Simulation summary

Compound & Symmetry & System & Functional & Remark & Result & measured \\
\hline
Ti4AlAsN2 & P-6m2 & neutral Al interstitial, 32-atom cell, from the pure elements & r²SCAN & - & ΔEf 1.95 eV & - \\
ordered AmAs0.75P0.25 & Pm-3m & - & GGA-PBEsol & - & Poisson's ratio (Voigt–Reuss–Hill average) 0.250; longitudinal wave speed cL in a polycrystal 3.605 km s⁻¹; transverse sound velocity vt of the polycrystalline aggregate 2.082 km s⁻¹; Debye temperature from elastic constants 238.6 K & - \\
K2Po & Fm-3m & - & TASK & - & electron effective mass 0.36 m₀ & - \\
CoIr2Mn & P4/mmm & substitutional vanadium on the Mn site, 1 out of 8 & r2SCAN+rVV10 & doubtful: the run may have ended in a false, metastable or unconverged electronic or spin state & DOS near EF (about ±0.4 eV) 0.988 states/eV per atom; spin polarization near the Fermi level 12.69 %; net spin magnetisation per cell 39.1 μB; maximum local spin moment 3.497 μB & - \\
Bi2Sb4Se3Te6 & Cm & - & r2SCAN+D3(BJ) & - & electron effective mass 0.10 m₀ & - \\
C4HfNbTa2 & R3m & substitutional Pb on the Hf site (Pb_{Hf}), 1 out of 4 & r²SCAN & - & DOS near EF (about ±0.4 eV) 0.311 states/eV per atom & - \\
L10 CoPt & P4/mmm & - & GGA-PBEsol & - & DOS near EF (about ±0.4 eV) 1.168 states/eV per atom; spin polarization near the Fermi level -54.14 %; maximum local spin moment 1.883 μB & ordered moment = 1.7 μB (for Co, on a powder) \\
SbSc4Se2Te & P2/m & - & HSE06 & - & cell volume per atom 22.5 Å3/atom & - \\
Al5Ga3N4P4 & P1 & - & LMBJ & - & harmonic average of the effective mass of holes over crystal directions 0.512 m₀ & - \\
HgSSeZn(110) surface & P2221 & film thickness 8.1 Å & HSE06 & - & calculated energy band gap 2.19 eV & - \\
Cl2Cu2O5Te2 & P-4 & - & r²SCAN & not the ground state & calculated max. energy gap near EF 1.131 eV; calculated occupied-unoccupied gap 1.125 eV & - \\
Co2Ni3(110) surface & I4/mmm & film thickness 5.2 Å & GGA-PBEsol & - & E_vac − EF 4.97 eV & - \\
IrLaSn3 & - & slab cut parallel to the (100) plane, roughly 10 angstroms thick, using the ordered phase's crystallographic axes, outermost tin atoms replaced by cadmium & HSE12 & - & E_vac − EF 3.73 eV & - \\
Ti3Si5Ge & C2 & - & r2SCAN-L & - & calculated energy band gap 0.00 eV & - \\
Ca2ZnNSb & P21/m & - & r²SCAN & - & mean Sb–neighbor distance (2 nearest neighbors) 2.561 angstrom & - \\
MoV8(100) surface & I4/mmm & film thickness 4.5 Å & LDA & - & DOS near EF (about ±0.2 eV) 0.980 states/eV per atom & - \\